DFT results

Al3Ga2N4P (Imm2); r2SCAN meta-GGA; density 4.159 g/cm3; nearest-neighbor distance averaged over all atoms 1.954 angstrom; lattice constant a 3.265 angstrom; b lattice parameter 16.48 angstrom; lattice constant c 4.561 angstrom; average distance from Al to its 2 nearest neighbors 1.916 angstrom
NaAgCdS2 (P3m1); TASK (remark: doubtful); directionally averaged hole effective mass (harmonic mean) 0.445 m0
RbTlTeSe4 (Cm); MACE-MPA-0 (machine-learned potential) (remark: without LO-TO splitting); top zone-centre optical mode 206 cm-1
BaO (P63/mmc); SevenNet-0 (machine-learned potential); lowest optical phonon frequency at Γ (imaginary shown as negative) 82.94 cm-1
Cu2MnSiSe4 (I-42m), on the lattice of Cu2CdSiSe4; TASK; maximum site-projected spin moment 4.481 Bohr magnetons
WNbMoAl (P4mm); vdW-DF3-opt1; calculated bandgap 0.00 eV
Sn4SeTe3 (R-3m); LC-ωPBE; calculated direct gap Eg,dir 3.352 eV
CaAgCuSi2 (I-4m2), at 4.5 GPa; r2SCAN meta-GGA; cell volume per atom 16.8 Å3/atom
V4GaGeC2 (P-6m2); DFT (PBEsol); elastic stiffness c33 324.4 GPa; elastic stiffness c44 161.6 GPa; isotropic Poisson ratio (VRH) 0.235; polycrystalline P-wave velocity 7.407 km s⁻¹; transverse wave speed cT in a polycrystalline solid 4.361 km s⁻¹; ΘD (elastic) 636.6 K
TiV2Rh9 (P-3m1); r2SCAN meta-GGA; lattice constant a 5.358 angstrom; lattice constant c 6.563 angstrom; density 10.95 g/cm3; nearest-neighbor distance averaged over all atoms 2.662 angstrom
Cs2K2ZnSb2 (R-3m); DFT-LDA; elastic stiffness c13 6.22 GPa; elastic stiffness c33 38.07 GPa; elastic stiffness c44 4.61 GPa; isotropic Poisson ratio (VRH) 0.299; polycrystalline P-wave velocity 2.636 km s⁻¹; transverse wave speed cT in a polycrystalline solid 1.412 km s⁻¹
KRbSrZn2Se4 (Cm); SevenNet-l3i5+D3(BJ) (machine-learned potential); GH 13.07 GPa; VRH Young's modulus 33.38 GPa; isotropic Poisson ratio (VRH) 0.277; polycrystalline P-wave velocity 3.135 km s⁻¹; transverse wave speed cT in a polycrystalline solid 1.742 km s⁻¹; ΘD (elastic) 189.7 K
Ca2LaTaO6 (R-3); MACE-MPA-0 (machine-learned potential); cell volume per atom 14.8 Å3/atom
TiGeO4 (P21/c); DFT (PBEsol); calculated direct gap Eg,dir 1.480 eV
Ag2TiS3 (Cc); r2SCAN meta-GGA; ΔEf -0.80 eV atom⁻¹
BeZn3Se2Te2 (Pmm2), at 4.5 GPa; DFT (PBEsol); lowest optical phonon frequency at Γ (imaginary shown as negative) 41.60 cm-1; mean clamped-ion dielectric constant 7.917; directionally averaged long-wavelength refractive index 2.814
Al6As5Sb (P-4m2), at 3 GPa; DFT (PBEsol) (remark: without LO-TO splitting); top zone-centre optical mode 391 cm-1
HgSb2Se2Cl2 (C2/m); PET-OMAD-S+D3(BJ) (machine-learned potential) (remark: without LO-TO splitting); top zone-centre optical mode 208 cm-1
Zr2Mg (I4/mmm), on the lattice of Zr2Cd; DFT (PBEsol) (remark: without LO-TO splitting); top zone-centre optical mode 250 cm-1
LaY2Cd (Pmm2); DFT (PBEsol); lowest optical phonon frequency at Γ (imaginary shown as negative) 66.57 cm-1
MnInGaTe4 (I-4); DFT-LDA (remark: not the ground state; doubtful: it includes the strain energy of another functional's geometry); ΔEf -0.11 eV atom⁻¹
cubic V3Si, [110] axis strained by -3%, remaining dimensions unchanged; r2SCAN meta-GGA; lowest optical phonon frequency at Γ (imaginary shown as negative) 113.6 cm-1
In2Al3N5 (I-4m2); TPSS (remark: doubtful: it includes the strain energy of another functional's geometry); ΔEf -0.78 eV atom⁻¹
half-Heusler TiPdGe, +1.5% biaxial strain parallel to (110); HSE06 hybrid DFT; calculated bandgap 0.85 eV
Ti2GaC (R3m); DFT-LDA; electronic DOS in a window of about ±0.2 eV centered on the Fermi energy 0.318 states/eV per atom; mean Fermi speed 4.441 10⁵ m/s
CaCuAl (P-62m); DFT-LDA; cell volume per atom 18.6 Å3/atom
perite PbBiO2Cl; PET-MAD-S 1.6 (machine-learned potential); cell volume per atom 19.8 Å3/atom; vs lab value: volume = 19.49 Å³/atom (diffraction)
NbAuIn2 (P4/mmm); r²SCAN+SOC; cell volume per atom 19.2 Å3/atom
In2GaN3 (Pm); DFT (PBEsol); GH 64.08 GPa; VRH Young's modulus 168.1 GPa; isotropic Poisson ratio (VRH) 0.311; estimated Vickers hardness (empirical correlation) 9.676 GPa; polycrystalline P-wave velocity 5.894 km s⁻¹; transverse wave speed cT in a polycrystalline solid 3.085 km s⁻¹
CuAgBi (P63mc), on the lattice of CuInBi; MS2; electronic DOS in a window of about ±0.2 eV centered on the Fermi energy 0.416 states/eV per atom
WRuSiGe3 (Cm); r2SCAN meta-GGA; density 10.13 g/cm3; nearest-neighbor distance averaged over all atoms 2.597 angstrom; lattice constant a 8.645 angstrom; b lattice parameter 3.357 angstrom; lattice constant c 6.441 angstrom; conventional unit cell angle β 111.5 °
Ba3Mn2O5 (Immm); r²SCAN+rVV10 (remark: not the ground state); electronic DOS in a window of about ±0.2 eV centered on the Fermi energy 0.136 states/eV per atom; degree of spin polarisation around EF 21.21 %; maximum site-projected spin moment 3.179 Bohr magnetons